At the LDA (VWN) level, BaScHg2Al2 in P-3m1, no. 164 shows an average DOS within approximately ±0.2 eV of the Fermi level of 0.539 states/eV per atom. At the r2SCAN level, ordered K0.5Rb0.5AgO2 in Amm2, no. 38 (at 10 GPa) shows a calculated direct gap E_g,dir of 1.452 eV. According to LDA, alpha-GeSe in Pnma has a minimum optical phonon frequency ω_min at the Γ point (imaginary modes negative) of 31.56 cm^-1. According to r2SCAN, CrB-type ZrSi (+2% biaxial strain in the (010) plane) has a unit-cell edge length a of 3.845 Å, a length of lattice vector b of 9.865 Å, a lattice parameter c of 3.834 Å, a mass per unit volume of 5.448 g/cm³, a ⟨d_NN⟩ of 2.602 Å and a shortest bond length from Si to its first coordination sphere of 2.462 Å. Experiment gives ZrSi (Cmcm) a = 3.764, b = 9.917, c = 3.748 Å (diffraction, on the paper's own axes). Experiment gives unstrained ZrSi (phase not stated) a density of 5.65 g/cm³ (X-ray density). According to r2SCAN, In5SnSb3Te in P1, no. 1 has a volume per atom of 35.8 Å³ per atom. At the SevenNet-l3i5 (machine-learned potential) level, K2Li2ThS4 in C2/m, no. 12 shows a volume per atom of 24.8 Å³ per atom. At the PBEsol level, ordered Ge0.25Si0.75 in C2/m, no. 12 shows a minimum optical phonon frequency ω_min at the Γ point (imaginary modes negative) of 88.50 cm^-1, a mean phonon thermal conductivity κ_ph at a temperature of 300 K of 48.36 W/(m K) and a mean phonon thermal conductivity κ_ph at 300 K, excluding phonon-isotope scattering of 53.40 W/(m K). In the lab, Ge0.25Si0.75 (alloy, amorphous) shows a thermal conductivity of 0.76 W/(m K) (298 K, sputtered film, out-of-plane). At the r2SCAN+rVV10 level, MgCa2F6 in P-31m, no. 162 shows an electron band mass of 0.57 m_0. At the LDA level, ordered MoS1.75Se0.25 in Cm, no. 8 (remark: doubtful) shows an electron band mass of 0.60 m_0. According to PBEsol, Rb2P3N3 in Fmmm has a volume per atom of 23.8 Å³ per atom. According to PBEsol, β-PbO2 in P4_2/mnm, no. 136 (+2.4% biaxial strain in the (100) plane) has a total energy per atom referenced to zero strain of 6.687 meV atom⁻¹ and a mean in-plane stress (negative in compression) of 3.326 GPa. At the EV93 level, YPdAs in F-43m shows a calculated bandgap of 0.57 eV. According to HISS+SOC, ordered AlSeCl0.5Br0.5 in Cm, no. 8 has a calculated direct gap E_g,dir of 4.750 eV. According to PET-OMat-S (machine-learned potential), BaCuInSn in R3m, no. 160 has a single-crystal elastic constant C44 of 22.72 GPa, a polycrystalline Poisson's ratio ν (Hill average) of 0.284, a v_L (polycrystal) of 3.215 km s⁻¹, a speed of sound (shear waves, polycrystal) of 1.767 km s⁻¹ and a Debye temperature Θ_D from the average sound velocity of 189.4 K. At the r2SCAN level, Mg2HgZn2Se5 in I-4m2 (at 0.5 GPa) shows a calculated direct gap E_g,dir of 1.432 eV. According to PET-MAD-S 1.6+D3(BJ) (machine-learned potential), CuGa2AsS2 in I-4m2, no. 119 has an isotropic shear modulus μ (Hill approximation) of 35.81 GPa, an aggregate Young's modulus Y (VRH) of 92.60 GPa, a single-crystal elastic constant C11 of 134.5 GPa, a single-crystal elastic constant C12 of 31.42 GPa, a single-crystal elastic constant C13 of 59.33 GPa and a single-crystal elastic constant C33 of 102.3 GPa.